Calculated properties

Li6S2Se in I4/mmm, -0.75% biaxial strain in the (001) plane by DFT-PBEsol (remark: without LO-TO splitting) -> highest optical phonon frequency at Γ 482 1/cm
OS<sub>3</sub>Si<sub>2</sub> in #5, +3% biaxial strain in (010), no Poisson relaxation by DFT-PBEsol (remark: without LO-TO splitting) -> highest optical phonon frequency at Γ 917 1/cm
In5P2As3 in Cm, at 3 GPa by DFT-PBEsol (remark: without LO-TO splitting) -> highest optical phonon frequency at Γ 334 1/cm
RhTa<sub>5</sub> in #123, -1% equibiaxial strain in (001) by DFT (r2SCAN) (remark: without LO-TO splitting) -> highest optical phonon frequency at Γ 192 1/cm
HgSe in #154, uniaxial strain ∥ [1-100]: -0.75% by hybrid DFT (HSE06) (remark: without LO-TO splitting) -> highest optical phonon frequency at Γ 238 1/cm [expt.: unstrained HgSe (F-43m): highest zone-centre phonon = 133 cm⁻¹ (90 K, Raman scattering)]
NiAs-type TiSe in P63/mmc by DFT-PBEsol (remark: without LO-TO splitting) -> highest optical phonon frequency at Γ 273 1/cm
GeINaO<sub>6</sub> in #149 by DFT-PBEsol (remark: without LO-TO splitting) -> highest optical phonon frequency at Γ 691 1/cm
tetragonal double perovskite Sr2CdWO6 in I4/m, at 6 GPa by DFT-PBEsol (remark: without LO-TO splitting) -> highest optical phonon frequency at Γ 853 1/cm [expt.: Sr2CdWO6 (P21/c) at ambient pressure: highest zone-centre phonon = 824 cm⁻¹ (powder, Raman)]
CuTa<sub>2</sub>W in #225 by DFT (LDA) (remark: without LO-TO splitting) -> highest optical phonon frequency at Γ 187 1/cm
Co<sub>3</sub>GeNiSi<sub>3</sub> in #146 by PET-OMat-S (machine-learned potential) (remark: without LO-TO splitting) -> highest optical phonon frequency at Γ 406 1/cm
AlZn<sub>2</sub> in #12 by DFT (r2SCAN) (remark: without LO-TO splitting) -> highest optical phonon frequency at Γ 282 1/cm
Co<sub>4</sub>FeMn<sub>3</sub> in #229 by DFT-PBEsol (remark: without LO-TO splitting) -> highest optical phonon frequency at Γ 321 1/cm
ordered Al<sub>0.5</sub>In<sub>0.5</sub>Pt in #25 by DFT (r2SCAN) (remark: without LO-TO splitting) -> highest optical phonon frequency at Γ 312 1/cm
Au<sub>2</sub>V in #139 by hybrid DFT (HSE06) (remark: not the ground state; without LO-TO splitting) -> highest optical phonon frequency at Γ 206 1/cm
KSeTeY in #160 by DFT (r2SCAN) (remark: without LO-TO splitting) -> highest optical phonon frequency at Γ 198 1/cm
Fe<sub>2</sub>Mg<sub>2</sub>Y in #139 by DFT-PBEsol (remark: without LO-TO splitting) -> highest optical phonon frequency at Γ 347 1/cm
NbMoSi4C6 in P3m1 by DFT-PBEsol (remark: without LO-TO splitting) -> highest optical phonon frequency at Γ 781 1/cm
CGe<sub>3</sub>Pb<sub>4</sub> in #115, +3% equibiaxial strain in (001) by MACE-MPA-0 (machine-learned potential) (remark: without LO-TO splitting) -> highest optical phonon frequency at Γ 331 1/cm
AgCd<sub>2</sub>InS<sub>4</sub> in #121 by r²SCAN+D3(BJ)-ATM (remark: without LO-TO splitting) -> highest optical phonon frequency at Γ 318 1/cm
K2ScH5 in P4/mmm, on the lattice of K2AlH5 by DFT-PBEsol (remark: without LO-TO splitting) -> highest optical phonon frequency at Γ 2116 1/cm
AuCd<sub>2</sub>Zr in #123 by PET-OMat-S (machine-learned potential) (remark: without LO-TO splitting) -> highest optical phonon frequency at Γ 178 1/cm
Mo<sub>2</sub>Ti<sub>3</sub> in #166 by SevenNet-0 (machine-learned potential) (remark: without LO-TO splitting) -> highest optical phonon frequency at Γ 176 1/cm
AuFeI<sub>4</sub> in #82 by MACE-MPA-0 (machine-learned potential) (remark: not the ground state; without LO-TO splitting) -> highest optical phonon frequency at Γ 195 1/cm
CeCuGe in P63/mmc by PET-OMat-S (machine-learned potential) (remark: without LO-TO splitting) -> highest optical phonon frequency at Γ 225 1/cm